Computed values

According to r²SCAN, BaYCuS3 (Cmcm) has an average volume per atom of 23.1 Å³ per atom. At the r²SCAN level, ZrMnB4 (Pbam) shows an average volume per atom of 8.9 Å³ per atom. At the r²SCAN level, NbPt₅Zn₄ (P4/mmm) shows an average volume per atom of 14.6 Å³ per atom. At the r²SCAN level, CrRhPd₂ (P4/mmm) shows an average volume per atom of 14.4 Å³ per atom. According to r²SCAN, Sc3Te (P4/mmm) has an average volume per atom of 23.4 Å³ per atom. At the r2SCAN+U+rVV10 level, KMnBr₄ (P-1) shows an average volume per atom of 30.1 Å³ per atom. At the r2SCAN+rVV10 level, AgScZrSe₄ (Imma) shows an average volume per atom of 24.9 Å³ per atom. According to r²SCAN, LaSeS (P4/nmm) has an average volume per atom of 24.2 Å³ per atom. According to r²SCAN, LaYNi4Sn2 (P-6m2) has an average volume per atom of 18.9 Å³ per atom. According to r²SCAN, Na₃Ti₂VSe₆ (C2/m) has an average volume per atom of 21.2 Å³ per atom. At the r2SCAN+rVV10 level, Na2ScNpTe4 (P2/m) shows an average volume per atom of 30.6 Å³ per atom. According to r2SCAN+U, Sr2SmCu2TaO8 (P4/mmm) has an average volume per atom of 12.7 Å³ per atom. According to r²SCAN, CaSc₅In₃ (P6₃/mcm) has an average volume per atom of 24.1 Å³ per atom. In the lab, PtTe2 (P-3m1) shows a volume of 24.43 Å³/atom (diffraction). According to r2SCAN+rVV10, platinum ditelluride (PtTe₂) (Pnma) has an average volume per atom of 26.0 Å³ per atom. At the r2SCAN+rVV10 level, BaSnH2Cl8 (P-1) shows an average volume per atom of 25.7 Å³ per atom. According to r2SCAN+rVV10, RbSeBr₃ (P1) has an average volume per atom of 33.5 Å³ per atom. According to r²SCAN, MnAuZn2 (F-43m) has an average volume per atom of 15.0 Å³ per atom. At the r²SCAN level, MnRhAs₆ (C2/m) shows an average volume per atom of 19.4 Å³ per atom. At the r²SCAN level, LiSr₃BiO₆ (C2/c) shows an average volume per atom of 14.8 Å³ per atom. According to r²SCAN, Ti3Co2Ga4 (C2/m) has an average volume per atom of 14.3 Å³ per atom. According to r2SCAN+rVV10, Sr₂MgAg₃Bi₄ (P-4m2) has an average volume per atom of 28.4 Å³ per atom. At the r²SCAN level, Sc11Pd4Zn9 (Cmmm) shows an average volume per atom of 18.2 Å³ per atom. According to r²SCAN, Pd₂Pt₇GaSb₂ (Cmmm) has an average volume per atom of 16.5 Å³ per atom. At the r2SCAN+U level, Mn₃OF₈ (P-1) shows an average volume per atom of 11.8 Å³ per atom. At the r²SCAN level, Cu₅GaSi (Cmcm) shows an average volume per atom of 12.5 Å³ per atom. At the r²SCAN level, Na₄AgF₅ (Immm) shows an average volume per atom of 12.8 Å³ per atom. According to r²SCAN, V4W3Mo (Pmmm) has an average volume per atom of 14.4 Å³ per atom. According to r²SCAN, VMnB₂ (Pnma) has an average volume per atom of 8.9 Å³ per atom. At the r2SCAN+rVV10 level, P₂H₄I₃ (C2/c) shows an average volume per atom of 23.0 Å³ per atom. At the r²SCAN level, W₃FeB₄ (Pmm2) shows an average volume per atom of 9.9 Å³ per atom. At the r2SCAN+rVV10 level, Y₄BiS₂ (Cmcm) shows an average volume per atom of 25.0 Å³ per atom. According to r²SCAN, Sr₂MgNi₃Ge₄ (P-4m2) has an average volume per atom of 18.4 Å³ per atom.